rock-salt CdS (Fm-3m) | r2SCAN | Poisson's ratio (Hill): 0.304 | aggregate compressional wave velocity VP: 4.739 km/s | polycrystalline shear wave velocity: 2.514 km/s | θD^el: 306.2 K [experimental value: CdS (P63mc): longitudinal speed of sound = 4.5 km/s (300 K); CdS (hexagonal, P63mc): Poisson's ratio = 0.38 (293 K, polycrystal average from single-crystal data); CdS (wurtzite, P63mc): transverse speed of sound = 1.84 km/s, Debye temperature = 219 K (0 K)]
TlPbI3 (Pm-3m), on the lattice of CsPbI3 | revPBE | Poisson's ratio (Hill): 0.317 | aggregate compressional wave velocity VP: 1.917 km/s | polycrystalline shear wave velocity: 0.992 km/s | θD^el: 86.73 K
NaCl-type barium oxide | PBEsol | Poisson's ratio (Hill): 0.289 | aggregate compressional wave velocity VP: 4.618 km/s | polycrystalline shear wave velocity: 2.515 km/s | θD^el: 303.1 K [experimental value: Poisson's ratio = 0.287 (rock salt, 296 K, adiabatic, Hill average of single-crystal constants, ultrasonic pulse), longitudinal speed of sound = 4.528 km/s (rock salt, 296 K, adiabatic, Hill average of single-crystal constants, ultrasonic pulse), transverse speed of sound = 2.476 km/s (rock salt, 296 K, adiabatic, Hill average of single-crystal constants, ultrasonic pulse), Debye temperature = 290.9 K (rock salt, 298 K, from elastic constants, Hill average of single-crystal elastic constants, ultrasonic pulse)]
half-Heusler LiZnAs (F-43m) | PBE | Poisson's ratio (Hill): 0.205 | aggregate compressional wave velocity VP: 4.862 km/s | polycrystalline shear wave velocity: 2.962 km/s | θD^el: 373.2 K
rock-salt HfC (Fm-3m) | PBE | Poisson's ratio (Hill): 0.191 | aggregate compressional wave velocity VP: 6.214 km/s | polycrystalline shear wave velocity: 3.842 km/s | θD^el: 543.9 K [experimental value: Poisson's ratio = 0.18 (cubic), Debye temperature = 552 K (NaCl type, from elastic constants)]
AlGaO₃ (Pm3̄m, no. 221) | r2SCAN | Poisson's ratio (Hill): 0.329 | aggregate compressional wave velocity VP: 7.626 km/s | polycrystalline shear wave velocity: 3.852 km/s | θD^el: 606.6 K
cubic niobium nitride | PBEsol | Poisson's ratio (Hill): 0.306 | aggregate compressional wave velocity VP: 7.950 km/s | polycrystalline shear wave velocity: 4.200 km/s | θD^el: 638.5 K [experimental value: Poisson's ratio = 0.26 (sound velocity), Debye temperature = 363 K (calorimetric, heat capacity); NbN (hexagonal epsilon-NbN, P63/mmc): longitudinal speed of sound = 8.77 km/s (ceramic, 300 K, ultrasonic interferometry), transverse speed of sound = 4.91 km/s (ceramic, 300 K, ultrasonic interferometry)]
VHf₃N₄ (Pm3̄m, no. 221) | r2SCAN (remark: doubtful) | Poisson's ratio (Hill): 0.261 | aggregate compressional wave velocity VP: 6.516 km/s | polycrystalline shear wave velocity: 3.707 km/s | θD^el: 552.7 K
PtBe₅ (F4̄3m, no. 216) | PBEsol | Poisson's ratio (Hill): 0.135 | aggregate compressional wave velocity VP: 7.241 km/s | polycrystalline shear wave velocity: 4.705 km/s | θD^el: 745.8 K
rock-salt strontium telluride (Fm3̄m, no. 225) | PBEsol | Poisson's ratio (Hill): 0.247 | aggregate compressional wave velocity VP: 3.630 km/s | polycrystalline shear wave velocity: 2.105 km/s | θD^el: 210.8 K
Cs2HgSe (Fm-3m), on the lattice of Cs2HgTe | vdW-DF-C09 | Poisson's ratio (Hill): 0.283 | aggregate compressional wave velocity VP: 1.943 km/s | polycrystalline shear wave velocity: 1.069 km/s | θD^el: 103.3 K
Ni₂Na (Fd3̄m, no. 227) | PBEsol | Poisson's ratio (Hill): 0.257 | aggregate compressional wave velocity VP: 5.521 km/s | polycrystalline shear wave velocity: 3.157 km/s | θD^el: 438.4 K
SC16 aluminum arsenide | PBE | Poisson's ratio (Hill): 0.234 | theoretical Vickers hardness (Hv, empirical model): 6.403 GPa | aggregate compressional wave velocity VP: 5.589 km/s | polycrystalline shear wave velocity: 3.294 km/s | θD^el: 389.9 K [experimental value: AlAs (F-43m): longitudinal speed of sound = 5.7 km/s (approximate, derived from GaAs/AlAs superlattice line frequencies with elastic model, along growth axis, Raman folded acoustic phonons), Debye temperature = 416 K (single crystal); AlAs (sphalerite, F-43m): microindentation hardness = 500 kgf/mm²; AlAs (zincblende, F-43m): Poisson's ratio = 0.3]
magnesium germanide (Fm3̄m, no. 225), on the lattice of Mg2Sn | r2SCAN | Poisson's ratio (Hill): 0.057 | aggregate compressional wave velocity VP: 5.011 km/s | polycrystalline shear wave velocity: 3.434 km/s | θD^el: 377.7 K [experimental value: unstrained Mg2Ge (Fm-3m): Debye temperature = 492 K (from elastic constants measured by sound velocities at 80-300 K)]
zinc-blende aluminum phosphide (F4̄3m, no. 216) | AM05 | Poisson's ratio (Hill): 0.267 | theoretical Vickers hardness (Hv, empirical model): 6.960 GPa | aggregate compressional wave velocity VP: 7.897 km/s | polycrystalline shear wave velocity: 4.450 km/s | θD^el: 537.0 K [experimental value: microindentation hardness = 5.5 GPa, Debye temperature = 687 K (300 K)]
cubic scandium nitride | PBE | Poisson's ratio (Hill): 0.191 | aggregate compressional wave velocity VP: 9.795 km/s | polycrystalline shear wave velocity: 6.056 km/s | θD^el: 880.3 K [experimental value: Debye temperature = 721 K]